Simulation summary

Measurements on undoped AlN (hexagonal, P63mc) find a band gap of 6.28 eV (0 K). When a neutral Al vacancy (V$_\text{Al}$) in wurtzite AlN [#186] (calculated in a cell of 36 atoms) is calculated with DFT (LDA), the theoretical largest energy gap near the Fermi level is 3.469 eV and the theoretical HOMO-LUMO energy gap ΔE$_{HL}$ is 0.352 eV.
In the lab, Al0.5Ga1.5O3 (alloy, monoclinic beta, C2/m) shows a band gap of 5.15 eV (film, XPS energy loss onset). When an In-on-Ga substitution (In$_\text{Ga}$) (site 3 of 3) in Ga$_3$AlO$_6$ [#8] (1 of 9 replaced) is calculated with DFT (PBEsol), the theoretical largest energy gap near the Fermi level is 2.363 eV and the theoretical HOMO-LUMO energy gap ΔE$_{HL}$ is 2.363 eV.
We ran PBE+D3(BJ) on TiSnS$_4$ [#164] and found that its theoretical largest energy gap near the Fermi level is 0.258 eV and its theoretical HOMO-LUMO energy gap ΔE$_{HL}$ is 0.258 eV.
In the lab, Ba2ZrTiO6 (alloy, Pm-3m) shows a band gap of 3.3 eV (diffuse reflectance). When Ba2ZrTiO6 [Fm-3m] is calculated with DFT (PBEsol), the theoretical largest energy gap near the Fermi level is 2.386 eV and the theoretical HOMO-LUMO energy gap ΔE$_{HL}$ is 2.386 eV.
We ran HSE06@PBE on a neutral Hf vacancy (V$_\text{Hf}$) (next to 6 S) in HfZrS$_3$Se [#156] (calculated in a cell of 36 atoms) and found that its theoretical largest energy gap near the Fermi level is 1.217 eV and its theoretical HOMO-LUMO energy gap ΔE$_{HL}$ is 1.217 eV.
We ran DFT (LDA) on a neutral Sr vacancy (V$_\text{Sr}$) in cubic SrF$_2$ (calculated in a cell of 24 atoms) and found that its theoretical largest energy gap near the Fermi level is 6.730 eV and its theoretical HOMO-LUMO energy gap ΔE$_{HL}$ is 0.000 eV.
As measured, undoped MgSiP2 (chalcopyrite, I-42d) has a band gap of 2.34 eV (UV-vis-NIR transmittance). When an In-on-Si substitution (In$_\text{Si}$) in chalcopyrite MgSiP$_2$ (dopant: In, 25%) is calculated with DFT (PBE), the theoretical largest energy gap near the Fermi level is 1.378 eV and the theoretical HOMO-LUMO energy gap ΔE$_{HL}$ is 0.000 eV.
We ran SCAN on a Sb-on-Si substitution (Sb$_\text{Si}$) (site 2 of 3) in SnSi$_3$C$_4$ [#156] (1 of 12 replaced) and found that its theoretical largest energy gap near the Fermi level is 1.174 eV and its theoretical HOMO-LUMO energy gap ΔE$_{HL}$ is 0.000 eV.
In the lab, HfSiO4 (amorphous) shows a band gap of 6.0 eV. When hafnon (HfSiO$_4$) is calculated with DFT (LDA), the theoretical largest energy gap near the Fermi level is 4.958 eV and the theoretical HOMO-LUMO energy gap ΔE$_{HL}$ is 4.958 eV.
We ran HSE06@PBE on a C-on-N substitution (C$_\text{N}$) (site 3 of 4) in Y$_6$InAlN$_8$ [#12] (dopant: C, 6.25%) (remark: doubtful) and found that its theoretical largest energy gap near the Fermi level is 0.728 eV.
When Al$_3$PAs$_2$ [#44] is calculated with PBEsol+D3(BJ)+SOC, the theoretical largest energy gap near the Fermi level is 1.284 eV and the theoretical HOMO-LUMO energy gap ΔE$_{HL}$ is 1.284 eV.
As measured, BeO (P63mc) has a band gap of 10.4 eV. When wurtzite BeO [#186] is calculated with HSE06@PBE, the theoretical largest energy gap near the Fermi level is 9.515 eV and the theoretical HOMO-LUMO energy gap ΔE$_{HL}$ is 9.515 eV.
Measurements on LaOI (P4/nmm) find a band gap of 4.82 eV (powder, diffuse reflectance). When LaOI [#129] is calculated with HSE06@PBE, the theoretical largest energy gap near the Fermi level is 5.053 eV and the theoretical HOMO-LUMO energy gap ΔE$_{HL}$ is 5.053 eV.
When Mn$_2$SSe [#166] is calculated with LAK, the theoretical largest energy gap near the Fermi level is 1.466 eV and the theoretical HOMO-LUMO energy gap ΔE$_{HL}$ is 1.466 eV.
When a neutral O vacancy (V$_\text{O}$) in BNbO$_4$ [#141] (calculated in a cell of 36 atoms) is calculated with DFT (r2SCAN), the theoretical largest energy gap near the Fermi level is 2.004 eV and the theoretical HOMO-LUMO energy gap ΔE$_{HL}$ is 0.593 eV.
When an I-on-Se substitution (I$_\text{Se}$) (site 1 of 3) in InGa$_3$Se$_3$S [#156] (1 of 12 replaced) is calculated with PBE+D3(BJ), the theoretical largest energy gap near the Fermi level is 0.696 eV and the theoretical HOMO-LUMO energy gap ΔE$_{HL}$ is 0.000 eV.
In experiments on undoped Cu2ZnSnSe4 (tetragonal, I-4), the band gap is 1.0 eV. We ran DFT (PBE) on a Ge-on-Sn substitution (Ge$_\text{Sn}$) in stannite-type Cu$_2$ZnSnSe$_4$ (1 of 4 replaced) and found that its theoretical largest energy gap near the Fermi level is 0.260 eV and its theoretical HOMO-LUMO energy gap ΔE$_{HL}$ is 0.000 eV.
In the lab, undoped AgAlS2 (chalcopyrite, I-42d) shows a band gap of 3.13 eV. When a neutral S vacancy (V$_\text{S}$) in chalcopyrite AgAlS$_2$ (calculated in a cell of 32 atoms) is calculated with DFT (PBE), the theoretical largest energy gap near the Fermi level is 1.627 eV and the theoretical HOMO-LUMO energy gap ΔE$_{HL}$ is 1.627 eV.
When a neutral S interstitial in Mo2SSe3 [P3m1] (24-atom cell) is calculated with MS2, the theoretical largest energy gap near the Fermi level is 0.453 eV and the theoretical HOMO-LUMO energy gap ΔE$_{HL}$ is 0.453 eV.
Experimentally, Al0.25Ga0.75N (alloy, amorphous) has an optical gap of 4.1 eV (film, from transmission cutoff near 300 nm, UV-visible transmission). When Ga$_3$AlN$_4$ [#156] is calculated with HSE06@PBE, the theoretical largest energy gap near the Fermi level is 3.869 eV and the theoretical HOMO-LUMO energy gap ΔE$_{HL}$ is 3.869 eV.
We ran HSE03 on MgI2O6 [P21] and found that its theoretical largest energy gap near the Fermi level is 4.537 eV and its theoretical HOMO-LUMO energy gap ΔE$_{HL}$ is 4.537 eV.
When CsLaNF [#160] is calculated with DFT (PBEsol), the theoretical largest energy gap near the Fermi level is 1.501 eV and the theoretical HOMO-LUMO energy gap ΔE$_{HL}$ is 1.501 eV.
When a neutral Al-on-In antisite in orthorhombic InBAlAs₃ [Imm2, No. 44] (30 atoms/cell) is calculated with DFT (r2SCAN), the theoretical largest energy gap near the Fermi level is 0.618 eV and the theoretical HOMO-LUMO energy gap ΔE$_{HL}$ is 0.618 eV.
When a neutral Ti vacancy (V$_\text{Ti}$) in Pb$_2$HfTiO$_6$ [#99] (calculated in a cell of 40 atoms) is calculated with DFT (PBEsol), the theoretical largest energy gap near the Fermi level is 2.159 eV and the theoretical HOMO-LUMO energy gap ΔE$_{HL}$ is 0.203 eV.